{"formula": "CeNiSi", "sg": "I41md", "xc": "the Hubbard-I limit (on PBEsol, with multiplets scaled to measurement)", "valence state of the f-block ion (Hubbard-I limit)": 3, "energy cost of promoting an electron from the occupied bands into the f states within Hubbard-I [eV]": 4.4}
{"formula": "NpBi2 intermetallic", "sg": "#11", "xc": "the Hubbard-I limit (on PBEsol, with multiplets scaled as the lanthanides' are)", "valence state of the f-block ion (Hubbard-I limit)": 3, "energy cost of promoting an electron from the occupied bands into the f states within Hubbard-I [eV]": 2.8}
{"formula": "Li2Ce4N4S3", "sg": "R3m", "xc": "the Hubbard-I limit (on PBEsol, with multiplets scaled to measurement)", "valence state of the f-block ion (Hubbard-I limit)": 4, "energy cost of promoting an electron from the occupied bands into the f states within Hubbard-I [eV]": 0.7}
{"formula": "americium monoxide", "sg": "#225", "xc": "the Hubbard-I limit (on PBEsol, with multiplets scaled as the lanthanides' are)", "valence state of the f-block ion (Hubbard-I limit)": 3, "energy cost of promoting an electron from the occupied bands into the f states within Hubbard-I [eV]": 1.1}